Computed values

Formula	Space group	System	Functional	Remark	Result	measured
HfSi4C5	I-4	(100) surface, 14.1 Å film	r2SCANh	doubtful: the step to a band edge, which was taken from another method's bands, may not hold here	electron affinity (EA) 4.92 eV	-
KInTe2	I4/mcm, no. 140	neutral Te vacancy, simulation box of 32 atoms	PBE0@PBE	-	calculated widest DOS gap near the Fermi level EF 2.116 eV; calculated occupied-unoccupied gap 2.116 eV	-
ordered GaP0.25As0.75	Cm, no. 8	-	PET-OMAD-S+D3(BJ) (machine-learned potential)	-	volume 21.3 Å³/atom	-
phenacite-type Ge3N4	-	-	PBEsol	-	volume 12.4 Å³/atom	-
BaAu2O4	I4_1/a, no. 88	-	LDA	doubtful: it includes the strain energy of another functional's geometry	formation energy -1.33 eV atom⁻¹	-
ScGaAl2N4	P-42m, no. 111	substitutional Ge impurity at the Al site, substitution level 1/8	PBEsol	-	a 4.516 Å; lattice parameter c 4.585 Å; average bond length at the dopant site (4 nearest neighbors) 1.899 Å; lattice volume change on a per-atom basis 0.679 %	-
W2MoGe6	C222, no. 21	-	LDA	-	volume 14.6 Å³/atom	-
In	P6_3/mmc, no. 194	(10-10) surface plane, 11.6 Å thick film	revPBE+D3(BJ)	-	surface formation energy 0.64 J m-2	In (I4/mmm): mean surface energy 0.6 J/m²
PbSeO3	-	2D sheet	PBE	-	electron affinity (EA) 2.42 eV	-
Mo4SSeTe6	Pm, no. 6	-	rev-vdW-DF2	-	a 5.987 Å; b-axis lattice constant 3.457 Å; lattice parameter c 13.72 Å	-
HfTi2N3	C2/c, no. 15	-	PBEsol	without LO-TO splitting	maximum zone-center phonon frequency (no LO-TO splitting) 660 cm⁻¹	-
hcp Pt	P6_3/mmc, no. 194	(10-10) surface plane, 4.8 Å thick film	MEAM (force field)	-	surface formation energy 1.28 J m-2	Pt (Fm-3m): mean surface energy 2.28 J/m² (solid at melting point)
Al2TaNbO8	P2	-	PBE	-	calculated Eg 3.26 eV	-
α-cristobalite-like CO2	-	(001) surface plane, 9.9 Å thick film	PBE	-	IP 9.16 eV	-
MgZn2O3	Imm2	-	HSE06@PBE	-	calculated smallest valence-to-conduction band gap at the same k-point 3.272 eV	MgZn2O3 (alloy, P63mc): band gap 3.99 eV (film, optical transmission)
Ga4TeSSe2	P3m1, no. 156	substitutional Br impurity at the S site, substitution level 1/4	PET-OMat-S (machine-learned potential)	doubtful: it includes the strain energy of another functional's geometry	substitution energy 0.44 eV	-
Zn3CdSe2S2	Pm, no. 6	-	PBEsol	-	crystallographic density Dx 4.975 g/cm3; ⟨dNN⟩ 2.372 Å; a 6.522 Å; b-axis lattice constant 3.958 Å; lattice parameter c 6.860 Å; β angle of the conventional unit cell 90.22 degrees	-
pyrite-type PtSb2	-	-	r²SCAN	-	electronic density of states near the Fermi level (within about 0.4 eV) 0.138 states/eV per atom	-
BN	P-6m2, no. 187	2D sheet, thickness of 2 layers	non-SCC DFTB+LJ (tight binding)	-	CBM effective mass 0.54 m_0	-
ordered Ge0.5Si0.5P	Cm, no. 8	2D sheet, 1 monolayer	PBE+D3	doubtful: it includes the strain energy of another functional's geometry	formation energy -0.01 eV atom⁻¹	-
1T-TiSe2	-	2D sheet, 1 monolayer	PBE+D3(BJ)	-	electronic density of states near the Fermi level (within about 0.2 eV) 0.305 states/eV per atom	-
CaMgF4	I41md	-	PBEsol+D3(BJ)	-	volume 13.0 Å³/atom	-
AgSO3F	C2/m, no. 12	2D sheet, 1 monolayer	LDA	doubtful: it includes the strain energy of another functional's geometry	formation energy -1.28 eV atom⁻¹	-
CoV2O6	C2/m	Ti substituting for V, 1 in 6	PBEsol	doubtful	substitution energy -1.02 eV	-
t-HfO2	-	substitutional Si impurity at the Hf site, substitution level 1/8	MACE-MPA-0 (machine-learned potential)	-	substitution energy 3.13 eV	-
KTiS2	R-3m, no. 166	(11-20) surface plane, 3.7 Å thick film	PBE	-	surface formation energy 0.16 J m-2	-
MoGeO4	Cmmm	(010) surface, 13.4 Å film	r²SCAN	not the ground state	total magnetic moment per atom 0.25 μB/atom	-
ordered In0.2Ga0.8P	R3m, no. 160	(11-20) surface plane, 3.9 Å thick film	PBEsol	-	electron affinity (EA) 3.79 eV	-
Ta2NbGe6	C222	(001) surface, 13.6 Å film	PBE	-	E_vac − EF 4.38 eV	-
Sr3Si6N2O12	P-3	-	PBEsol	-	harmonic average of the effective mass of holes over crystal directions 2.036 m_0	-
Ga2Al3NP4	Cm, no. 8	(010) surface plane, 7.4 Å thick film	HSE06@PBE	-	calculated smallest valence-to-conduction band gap at the same k-point 2.337 eV	-
ordered Hf0.5Zr0.5O2	P2_1/m, no. 11	(010) surface plane, 5.4 Å thick film	HSE06@PBE	-	IP 7.77 eV	-